According to PBEsol, RbAg3S2 (space group No. 12) has a volume of 22 Å³/atom. As measured, it has a volume of 23.08 Å³/atom (diffraction). According to Stillinger-Weber (force field), CdHgSeTe (space group No. 25) has a volume of 31 Å³/atom.